## rhombohedral TaGe$_2$Sb (R3m, rhombohedral)
GGA-PBE results
heat of formation: 0.25 eV atom⁻¹

## NbSe$_2$, two-dimensional structure, uniaxial strain of +1% parallel to the shortest primitive vector
rev-vdW-DF2 results
N(E) within ~0.2 eV of E$_F$: 0.708 states/eV per atom

## monoclinic BaHfGe$_2$Cl (Cc, monoclinic), -2.4% axial strain in the [100] direction
GGA-PBE results
N(E) within ~0.2 eV of E$_F$: 0.447 states/eV per atom
energy difference ΔE with respect to the unstrained lattice: 2.630 meV atom⁻¹
uniaxial stress (+ tensile, − compressive): -1.133 GPa

## body-centered cubic Ag
GFN1-xTB (tight binding) results
C$_{11}$: 98.49 GPa
C$_{12}$: 114.9 GPa
C$_{44}$: 45.54 GPa

## WSSe, sheet, +1% biaxial strain in its plane
GFN1-xTB (tight binding) results
wavenumber of the lowest-lying optical phonon at the Brillouin zone centre (negative if imaginary): 210.3 cm-1

## WMoS4 (Pmn21)
HSE06 hybrid DFT results
theoretical bandgap energy: 0.00 eV
experimental value: WMoS4 (alloy, P63/mmc): band gap = 1.4 eV (photoluminescence at ambient conditions)

## La-123 (Ba$_2$LaCu$_3$O$_7$)
GGA-PBE results
mean atomic volume: 14.2 Å^3/atom

## orthorhombic TiGeO$_4$ (Cmmm, orthorhombic), at 5 gigapascals
rigid-ion Morse (force field) results
bulk modulus K: 277 GPa

## orthorhombic ordered TlCl$_{0.5}$I$_{0.5}$ (Amm2, orthorhombic)
HSE06@PBE results
theoretical bandgap energy: 2.18 eV

## orthorhombic Ti$_2$NbCo$_2$Al$_3$ (Pmm2, orthorhombic), -3.6% axial strain in the [100] direction
GGA-PBE results
unit-cell parameter a: 3.884 Å
b-axis lattice constant: 4.047 Å
c lattice constant: 7.394 Å
crystallographic density D$_x$: 5.536 g cm⁻³
average nearest-neighbor distance: 2.582 Å
min. Nb–1NN distance: 2.580 Å

## monoclinic CoCu (C2/m, monoclinic)
PET-OMat-S (machine-learned potential) results
wavenumber of the lowest-lying optical phonon at the Brillouin zone centre (negative if imaginary): 96.58 cm-1

## CuAu-ordered Ga$_{0.5}$Al$_{0.5}$As
GGA-PBE results
mean atomic volume: 23.8 Å^3/atom

## rhombohedral Al$_4$NP$_2$As (R3m, rhombohedral)
r2SCAN meta-GGA results
electron effective mass: 0.19 m0

## tetragonal SrZrPd$_4$Al$_4$ (P4mm, tetragonal)
MACE-MPA-0 (machine-learned potential) results
mean atomic volume: 18.7 Å^3/atom

## monoclinic Li$_6$F$_5$Br (P2/m, monoclinic), at 4 gigapascals
HSE06@PBE results
theoretical smallest direct gap: 4.695 eV

## monoclinic ordered Si$_{0.5}$Ge$_{2.5}$N$_4$ (Pm, monoclinic), ε$_{biax}$ = -1.5% in the (001) plane
r2SCAN meta-GGA results
unit-cell parameter a: 7.846 Å
b-axis lattice constant: 3.006 Å
c lattice constant: 8.020 Å
crystallographic density D$_x$: 5.062 g cm⁻³
average nearest-neighbor distance: 1.794 Å
min. N–1NN distance: 1.733 Å